Simulation summary

- AuCuO (P21/m), biaxially strained by +0.5% in the (100) plane: HSE06 calculated direct band gap 1.502 eV
- C8H7BrO2 (P-1): HSE06+D3(BJ) calculated electronic band gap 3.5 eV
- In2AlBN4 (R3m): PET-OMAD-S (machine-learned potential) mean atomic volume 12 A^3/atom
- GaAlPAs (Pmm2): M08-SO calculated direct band gap 3.899 eV
- Ag2InBi3 (Amm2), biaxially strained by +1% in the (001) plane: PBEsol mean atomic volume 26 A^3/atom
- Y2FeC2 (C2/m), biaxially strained by -3% in the (001) plane: PBEsol calculated electronic band gap 0.0 eV
- MnNbZn6 (P4/mmm): r2SCAN ΔHf -0.1 eV atom⁻¹
- Au5Sn (R32): LDA (VWN) near-Fermi-level density of states (DOS, window half-width ≈ 0.2 eV) 0.287 states/eV per atom
- AgPtCuAl5 (P4mm): WC near-Fermi-level density of states (DOS, window half-width ≈ 0.2 eV) 0.293 states/eV per atom
- BeCu2SiS4 (Ama2): PBEsol mean atomic volume 16 A^3/atom
- Y2AsBi (P4/mmm), using the Y2AsSb cell parameters: HSE06 near-Fermi-level density of states (DOS, window half-width ≈ 0.2 eV) 0.068 states/eV per atom
- arsenious sulfide (As2S3) (Pnma): PET-OMat-S+D3(BJ) (machine-learned potential) mean atomic volume 21 A^3/atom; vs experimental value: As2S3 (P21/c): volume = 23.38 Å³/atom (diffraction)
- ZrTa2Si2 (P4/mbm): LDA (remark: doubtful: it includes the strain energy of another functional's geometry) ΔHf -0.7 eV atom⁻¹
- Hf2Sn3S6Se4 (P3m1): HSE06+D3 electron band mass 0.52 mₑ
- Mn2MoN (R3m), biaxially strained by +1% in the (11-20) plane: r2SCAN calculated electronic band gap 0.0 eV
- Lu4FeMg3 (P4/mmm), using the Lu4FeZn3 cell parameters: r2SCAN bulk modulus B0 94 GPa